formula & symmetry & case & theory & remark & theoretical band gap [eV] & expt. \\
\hline
tetragonal HgIn$_2$Te$_4$ & I$\bar{4}$2m, tetragonal & - & AM05 & - & 0.46 & band gap = 0.9 eV (defect stannite, single crystal, 300 K, direct, E perpendicular to c, electroreflectance) \\
monoclinic AlBN$_2$ & Cm, monoclinic & - & GW (G₀W₀@PBE) & - & 6.34 & - \\
monoclinic Hf$_2$TiSnO$_8$ & P2, monoclinic & - & hybrid DFT (HSE06) & - & 4.72 & - \\
hexagonal La2O3 & P-3m1 & (0001) surface, 18.5 Å film & DFT (PBE) & - & 3.99 & bulk La2O3 (P-3m1): band gap = 5.4 eV (single crystal, optical absorption edge) \\
hexagonal HfAl & P$\bar{6}$m2, hexagonal & - & RPBE & - & 0.00 & - \\
(001) β-Ga$_2$O$_3$ surface & C2/m, monoclinic & 22.6 Å film & DFT (r2SCAN) & - & 1.74 & bulk Ga2O3 (β, C2/m): optical gap = 4.7 eV (single crystal, (001) face, UV transmission) \\
Sc4InN5 & C2/m & (100) surface, 9.2 Å film & DFT (r2SCAN) & - & 0.00 & - \\
In2AlGaSe4 & - & sheet & DFT (PBE) & - & 1.57 & - \\
monoclinic Hf$_4$ZrSe$_{10}$ & C2/m, monoclinic & - & DFT (LDA) & - & 0.26 & - \\
monoclinic Sn$_3$S$_4$Se$_2$ & Cm, monoclinic & two-dimensional crystal, 1 layer & PBE+D3(BJ) & - & 1.03 & - \\
BaPtSi & - & slab model of the (001) surface, about 10 Å thick (on the ordered crystal's own axes), with Ga for the outermost Pt & DFT (LDA) & - & 0.00 & - \\
(010) orthorhombic SnSiO$_4$ surface & Cmmm, orthorhombic & 9.7 Å film & HSE06@PBE & - & 3.20 & - \\
cubic LaY$_3$Se$_4$ & Pm$\bar{3}$m, cubic & - & DFT (PBE) & - & 0.00 & - \\
(100) tetragonal YAgTe$_2$ surface & P$\bar{4}$2$_1$m, tetragonal & 17.3 Å film & hybrid DFT (HSE06) & - & 1.33 & - \\
monoclinic SnGeO$_4$ & P2$_1$/c, monoclinic & - & HSE06@PBE & - & 2.51 & - \\
monoclinic NiBi$_2$ & C2/m, monoclinic & - & DFT (LDA) & - & 0.00 & - \\
Cd2AsBr & P3m1 & (11-20) surface, 6.2 Å film & DFT (PBEsol) & - & 0.37 & - \\
trigonal Ga$_2$SeS & P3m1, trigonal & two-dimensional crystal, 3 layers & HSE06@PBE & - & 2.12 & - \\
(11$\bar{2}$0) rhombohedral MgZnO$_2$ surface & R$\bar{3}$m, rhombohedral & 8.9 Å film & TPSS & - & 1.35 & Mg0.5Zn0.5O (alloy): band gap = 4.5 eV (film, metastable solid solution) \\
W2Se3Te & - & sheet & DFT (PBE) & - & 1.39 & - \\
2H-SnS2 & P-3m1 & - & PBEsol+D3(BJ) & - & 0.99 & band gap = 2.3 eV (hexagonal) \\
orthorhombic AlBP$_2$ & Pmc2$_1$, orthorhombic & - & DFT (PBEsol) & - & 0.25 & - \\
(11$\bar{2}$0) rhombohedral TaNbFe$_4$Al$_2$ surface & R$\bar{3}$m, rhombohedral & 6.3 Å film & DFT (PBEsol) & doubtful & 0.00 & - \\
(110) half-Heusler HfNiSi surface & - & 6.1 Å film & PW91 & - & 0.00 & - \\